First-principles data

formula & symmetry & system & method & remark & result & measured \\
\hline
cesium rubidium thallium chloride (Cs$_2$RbTlCl$_4$) & I4/mmm & -2% uniaxial strain along [001] & HSE06+BSE & - & ground-state direct-exciton binding energy 1.224 eV; energy of the lowest optically active exciton 3.745 eV; 589 nm refractive index with excitonic contributions included 1.877 & - \\
intermetallic V$_2$Cu & Fmmm & - & HSE06 & without LO-TO splitting & highest Γ-point phonon frequency 324 cm⁻¹ & - \\
anti-rutile Ti$_2$N & - & -3% biaxial strain in the (110) plane & PBEsol & - & density of states within about 0.2 eV of the Fermi energy 0.464 states/eV per atom; strain energy per atom 37.50 meV/atom; mean in-plane stress σ$_∥$ (positive = tensile) -17.52 GPa & - \\
Y$_8$Si$_5$C & I$\bar{4}$ & - & PBEsol & - & density of states within about 0.4 eV of the Fermi energy 0.422 states/eV per atom & - \\
In$_7$P$_5$As$_2$ & R3m & - & GFN1-xTB (tight binding) & - & mean atomic volume 27.0 A^3/atom & - \\
MgCd2ZnS3O & Pm & - & MACE-MPA-0 (machine-learned potential) & - & mean atomic volume 21.1 A^3/atom & - \\
beryllium gallium aluminum selenide (BeGaAlSe$_4$) & I$\bar{4}$ & - & HSE06 & - & computed band gap 2.78 eV & - \\
Ag$_3$AsSe$_4$ & P$\bar{4}$3m & - & HISS & doubtful & computed lowest direct band-gap energy E$_{dir}$ 1.163 eV & - \\
TeSeO$_6$ & R$\bar{3}$ & +1.2% uniaxial strain along [0001] & r2SCAN & - & wavenumber of the lowest-lying optical phonon at the Brillouin zone centre (negative if imaginary) 229.8 cm⁻¹; average high-frequency dielectric constant 5.432; long-wavelength refractive index n$_∞$ averaged over polarisation directions 2.331 & - \\
PtCs$_2$F$_4$Cl$_2$ & I4/mmm & - & LDA & doubtful: it includes the strain energy of another functional's geometry & formation energy from the elements -2.05 eV atom⁻¹ & - \\
In$_4$P$_2$AsSb & P3m1 & - & vdW-DF2 & - & mean atomic volume 32.3 A^3/atom & - \\
Ca & Im-3m & - & PET-OMAD-S (machine-learned potential) & - & mean atomic volume 40.1 A^3/atom & Ca (Fm-3m): volume 43.93 Å³/atom (298 K, diffraction) \\
intermetallic NiAuPb$_2$ & P$\bar{3}$m1 & -3.6% biaxial strain in the (10-10) plane & SCAN & - & density of states within about 0.2 eV of the Fermi energy 0.463 states/eV per atom; ⟨v$_F$⟩ 8.181 10⁵ m/s & - \\
hcp Au & P63/mmc & started as hcp & AM05 & - & density of states within about 0.2 eV of the Fermi energy 0.296 states/eV per atom; ⟨v$_F$⟩ 12.96 10⁵ m/s & - \\
lithium zinc aluminum selenide (LiZn$_2$AlSe$_4$) & I$\bar{4}$2m & - & r2SCAN & - & formation energy from the elements -1.05 eV atom⁻¹ & - \\
Pt$_4$Ti$_4$Ge$_3$Si & Pmm2 & - & HSE06 & - & computed band gap 1.67 eV & - \\
intermetallic CaSc$_2$Pd$_3$ & P4/mmm & - & r2SCAN+rVV10 & - & density of states within about 0.2 eV of the Fermi energy 0.575 states/eV per atom & - \\
silver zinc indium oxide (AgZn$_3$InO$_5$) & P1 & - & PBEsol & - & mean atomic volume 13.3 A^3/atom & - \\
calcium lanthanum silver arsenide (CaLaAg$_2$As$_2$) & P$\bar{3}$m1 & - & PET-OMat-S (machine-learned potential) & - & K$_0$ 58 GPa & - \\
intermetallic Pt$_5$In & P$\bar{6}$2m & - & r2SCAN & without LO-TO splitting & highest Γ-point phonon frequency 175 cm⁻¹ & - \\
intermetallic SrMgZnGa$_2$ & I$\bar{4}$m2 & -0.75% biaxial strain in the (110) plane & r2SCAN & without LO-TO splitting & highest Γ-point phonon frequency 251 cm⁻¹ & - \\
intermetallic NbW$_2$Mo & F$\bar{4}$3m & - & BLYP & - & computed band gap 0.00 eV & - \\
KN3 & R-3m & +6.75% shear strain between [1-100] and [11-20] & r2SCAN+D3(BJ)-ATM & - & wavenumber of the lowest-lying optical phonon at the Brillouin zone centre (negative if imaginary) 123.2 cm⁻¹; average high-frequency dielectric constant 2.167; long-wavelength refractive index n$_∞$ averaged over polarisation directions 1.472 & unstrained KN3 (I4/mcm): electronic permittivity 2.3 \\
indium aluminum phosphide (In$_2$Al$_3$P$_5$) & I$\bar{4}$m2 & - & LDA & doubtful & electron effective mass m* 0.33 mₑ & - \\